Computed values

Pb6 Se1 Te5 (P2/m)
functional: GFN1-xTB (tight binding)
K$_{0}$: 96 GPa

hexagonal cadmium selenide
functional: PET-OMAD-S (machine-learned potential)
K$_{0}$: 51 GPa
measured: bulk modulus 53 GPa (wurtzite)

alpha-zirconium
functional: PET-MAD-S 1.6 (machine-learned potential)
K$_{0}$: 83 GPa
measured: bulk modulus 89 GPa

SiGe (P3m1)
functional: LDA
K$_{0}$: 85 GPa

GaAl2Sb3 (I-4m2)
functional: r²SCAN
K$_{0}$: 55 GPa

gamma-InSe (R3m)
functional: PBE+D3(BJ)
K$_{0}$: 27 GPa
measured: bulk modulus 24 GPa (γ, single crystal, single-crystal XRD)

Mg1 O6 Si2 Zn1 (R3)
functional: SevenNet-0 (machine-learned potential)
K$_{0}$: 178 GPa

B2 Mn1 Mo1 W1 (Cmmm)
functional: SevenNet-l3i5 (machine-learned potential)
K$_{0}$: 302 GPa

NbRuCo2 (P4/mmm)
functional: PET-OMat-S (machine-learned potential)
K$_{0}$: 224 GPa

tetrataenite (NiFe)
functional: CHGNet 0.3.0 (machine-learned potential)
K$_{0}$: 106 GPa

SnPtTe4 (P-3m1)
functional: rVV10
K$_{0}$: 49 GPa

Mn1 S2 Zn1 (Cm)
functional: PET-OMat-S (machine-learned potential)
K$_{0}$: 62 GPa

Ge1 Si6 Sn1 (R3m)
functional: MACE-MPA-0 (machine-learned potential)
K$_{0}$: 77 GPa

Se (selenium) (P3$_{1}$21)
functional: PBEsol
K$_{0}$: 29 GPa
measured: bulk modulus 14.9 GPa (single crystal, high-pressure single-crystal X-ray diffraction)

Sc2SeTe2 (R3m)
functional: MACE-MPA-0+D3(BJ) (machine-learned potential)
K$_{0}$: 27 GPa

cubic zirconia (Fm$\bar{3}$m)
functional: r²SCAN
K$_{0}$: 257 GPa
measured: ZrO2 (cubic, Fm-3m): bulk modulus 239 GPa (film, nanostructure, nanocrystalline, 5-10 nm grains, stabilizer-free, derived from indentation, nanoindentation)

bcc tungsten
functional: PBE
K$_{0}$: 304 GPa
measured: bulk modulus 300 GPa (single crystal, from single-crystal elastic constants)

L12 Pt3Pb (Pm-3m)
functional: PBE
K$_{0}$: 173 GPa

cubic perovskite lead zirconate
functional: PBEsol
K$_{0}$: 169 GPa
measured: PbZrO3 (orthorhombic perovskite, Pbam): bulk modulus 154 GPa

Hf1 O6 Pb1 Sr2 (P4/mmm)
functional: SevenNet-l3i5 (machine-learned potential)
K$_{0}$: 132 GPa

Al1 N2 Sc1 (P$\bar{4}$m2)
functional: PET-MAD-S 1.6 (machine-learned potential)
K$_{0}$: 167 GPa

Mg1 Se2 Zn1 (P3m1)
functional: MACE-MPA-0 (machine-learned potential)
K$_{0}$: 50 GPa

BaTiO$_{3}$ (barium titanate) (Pm$\bar{3}$m), lattice parameters set to PbTiO$_{3}$ values
functional: PET-MAD-S 1.6 (machine-learned potential)
K$_{0}$: 203 GPa
measured: unstrained BaTiO3 (cubic perovskite, Pm-3m): bulk modulus 200 GPa

Ga2 N1 P1 (P$\bar{4}$m2)
functional: r²SCAN
K$_{0}$: 127 GPa